DFT results

We ran DFT-r2SCAN on Er2Ti2O5S2 (I4/mmm) and found that its V/N is 14.6 Å³/atom.

We ran DFT-PBEsol on Li2ErCuBr6 (C2) and found that its V/N is 26.0 Å³/atom.

We ran DFT-r2SCAN on Ag5Sn3 (Cmcm) and found that its V/N is 20.8 Å³/atom.

We ran r2SCAN+rVV10 on ordered Mg0.8Zn0.2Se (R3m) and found that its V/N is 25.3 Å³/atom.

We ran r2SCAN+rVV10 on In2TeSe4 (C2/m) and found that its V/N is 28.7 Å³/atom.

When Ba2CuUO6 (I4/m) is calculated with DFT-HSE06, the V/N is 14.8 Å³/atom.

When LiLuTeS (P3m1) is calculated with r2SCAN+rVV10, the V/N is 25.2 Å³/atom.

We ran DFT-r2SCAN on CuInSeS (Cc) and found that its V/N is 22.8 Å³/atom.

We ran r2SCAN+rVV10 on CaBr2·2H2O (Pbcn) and found that its V/N is 15.9 Å³/atom.

In experiments on ThTi2O6 (C2/c), the volume is 12.07 Å³/atom (diffraction). We ran DFT-r2SCAN on ThTi2O6 (C2/c) and found that its V/N is 12.2 Å³/atom.

We ran r2SCAN+U on Ca2BiVO6 (Cmc21) and found that its V/N is 14.7 Å³/atom.

When ordered In0.5Ga0.5Bi (P-4m2) is calculated with r2SCAN+rVV10, the V/N is 28.7 Å³/atom.

As measured, Na2ZnSiO4 (Pc) has a volume of 12.51 Å³/atom (diffraction). When Na2ZnSiO4 (Pc) is calculated with r2SCAN+rVV10, the V/N is 12.3 Å³/atom.

In the lab, SrSbF5 (Pbcm) shows a volume of 15.55 Å³/atom (diffraction). We ran r2SCAN+rVV10 on SrSbF5 (Pbcm) and found that its V/N is 15.1 Å³/atom.

When VFeCoGa (F-43m) is calculated with DFT-r2SCAN, the V/N is 11.8 Å³/atom.

We ran r2SCANh on Sr2GaGeP (P21/m) and found that its V/N is 28.5 Å³/atom.

We ran r2SCAN+rVV10 on BiSn4Te3 (I4/mmm) and found that its V/N is 31.3 Å³/atom.

We ran DFT-PBEsol on ScSnO (P4/nmm) and found that its V/N is 17.1 Å³/atom.

We ran DFT-r2SCAN on SrPdIn (Pnma) and found that its V/N is 24.9 Å³/atom.

When Dy3Pd2Ge3 (Cmcm) is calculated with DFT-r2SCAN, the V/N is 20.2 Å³/atom.

When 2H-LiNbSe2 (P63/mmc) is calculated with r2SCAN+rVV10, the V/N is 18.0 Å³/atom.

We ran r2SCAN0 on Tl4Ca3O9 (Cm) and found that its V/N is 13.7 Å³/atom.

We ran r2SCAN+rVV10 on CuMnInSe3 (P-4) and found that its V/N is 24.3 Å³/atom.

When CdInPS (R3m) is calculated with HSE06+D3, the V/N is 24.6 Å³/atom.

We ran r2SCAN+rVV10 on ZrNi3Ge2 (C2/m) and found that its V/N is 13.7 Å³/atom.

When KNaTiO3 (C2/c) is calculated with DFT-HSE06, the V/N is 14.4 Å³/atom.

When InSeBr (P21/c) is calculated with r2SCAN+rVV10, the V/N is 28.5 Å³/atom.

When ordered ZnTe0.5S0.5 (Cm) is calculated with DFT-r2SCAN, the V/N is 23.7 Å³/atom.

When beta-Al2TiO5 (Cmcm) is calculated with r2SCAN+U, the V/N is 10.2 Å³/atom.

We ran DFT-r2SCAN on MgCdO2 (R-3m) and found that its V/N is 11.2 Å³/atom.

We ran DFT-r2SCAN on Cs2TeO3 (P321) and found that its V/N is 26.6 Å³/atom.

We ran DFT-r2SCAN on Tm4CuAg3Hg2 (Amm2) and found that its V/N is 21.7 Å³/atom.